Simulation summary

According to HSE, Zn2InAl3O8 (R-3m) has a calculated largest spacing between adjacent energy levels near the Fermi level of 4.593 eV and a calculated E_gap (HOMO-LUMO) of 4.593 eV.
According to r²SCAN, Ti substituting for Al in chalcopyrite AgAlSe2 (I-42d) (1 in 10) has a calculated largest spacing between adjacent energy levels near the Fermi level of 0.868 eV and a calculated E_gap (HOMO-LUMO) of 0.702 eV. Experimentally, undoped AgAlSe2 (I-42d) has a band gap of 2.7 eV (powder, diffuse reflectance).
According to HSEsol, ruthenium on the bismuth site in BGO (Bi4Ge3O12) (1 of 8 replaced) has a calculated largest spacing between adjacent energy levels near the Fermi level of 2.437 eV, a calculated E_gap (HOMO-LUMO) of 2.437 eV, a cell spin magnetic moment of 1 μB and a highest spin moment of any atom of 0.700 μB. When undoped Bi4Ge3O12 (eulytite, I-43d) is measured, the band gap is 4.1 eV (298 K, approximate).
According to WC, S substituting for F in SrPdF6 (R-3) (1 in 24) has a calculated largest spacing between adjacent energy levels near the Fermi level of 0.600 eV and a calculated E_gap (HOMO-LUMO) of 0.600 eV.
At the HSE level, arsenic on the oxygen site (site 4 of 4) in BaH2I2O7 (C2/c) (1 of 14 replaced) (remark: doubtful) shows a calculated largest spacing between adjacent energy levels near the Fermi level of 1.715 eV.
According to DD-RSH-CAM, BeCd2HgTe4 (Pmm2) has a calculated largest spacing between adjacent energy levels near the Fermi level of 1.328 eV and a calculated E_gap (HOMO-LUMO) of 1.328 eV.
At the GGA-PBEsol level, sulfur on the oxygen site in RbGdO2 (R-3m) (1 of 14 replaced) shows a calculated largest spacing between adjacent energy levels near the Fermi level of 2.828 eV and a calculated E_gap (HOMO-LUMO) of 2.828 eV.
At the HSE level, HfGeSi2O8 (Cmm2) shows a calculated largest spacing between adjacent energy levels near the Fermi level of 4.703 eV and a calculated E_gap (HOMO-LUMO) of 4.703 eV.
According to GGA-PBEsol, cubic double perovskite Ba2ZnReO6 (remark: doubtful: the moment doesn't fit the electron count, so bands are partly filled on this k-mesh) has a calculated largest spacing between adjacent energy levels near the Fermi level of 1.961 eV and a calculated E_gap (HOMO-LUMO) of 0.000 eV.
According to HSE, tellurium on the antimony site (site 1 of 3) in ordered AlP0.25As0.375Sb0.375 (Cm) (1 of 12 replaced) has a calculated largest spacing between adjacent energy levels near the Fermi level of 1.473 eV and a calculated E_gap (HOMO-LUMO) of 0.000 eV.
At the HSE level, vanadium on the molybdenum site in BaMoO4 (I41/amd) (1 of 8 replaced) shows a calculated largest spacing between adjacent energy levels near the Fermi level of 3.855 eV, a calculated E_gap (HOMO-LUMO) of 1.169 eV, a cell spin magnetic moment of 1 μB and a highest spin moment of any atom of 0.275 μB. Experimentally, BaMoO4 (I41/a) has an optical gap of 4.43 eV (at an unstated temperature, by optical absorption, on a single crystal).
At the TM level, CuBSSe (I212121) shows a calculated largest spacing between adjacent energy levels near the Fermi level of 1.585 eV and a calculated E_gap (HOMO-LUMO) of 1.585 eV.
According to HISS, an atomically thin sheet of ordered WS1.5Te0.5 (remark: doubtful: the k-mesh, or the interpolation on it, may be too coarse) has a calculated largest spacing between adjacent energy levels near the Fermi level of 2.229 eV and a calculated E_gap (HOMO-LUMO) of 2.229 eV.
According to HSE, a neutral selenium monovacancy (site 2 of 3) in Sn2Se3 (Cc) (30-atom supercell) has a calculated largest spacing between adjacent energy levels near the Fermi level of 1.280 eV and a calculated E_gap (HOMO-LUMO) of 1.280 eV.
At the DD-RSH-CAM level, Ga3AlSb4 (P-4m2) shows a calculated largest spacing between adjacent energy levels near the Fermi level of 0.936 eV and a calculated E_gap (HOMO-LUMO) of 0.936 eV.
At the r²SCAN level, ordered Cd0.25Zn0.75O (Pmn21) shows a calculated largest spacing between adjacent energy levels near the Fermi level of 0.788 eV and a calculated E_gap (HOMO-LUMO) of 0.788 eV. In experiments on Cd0.25Zn0.75O (alloy, P63mc), the band gap is 2.46 eV (film, near-band-edge luminescence).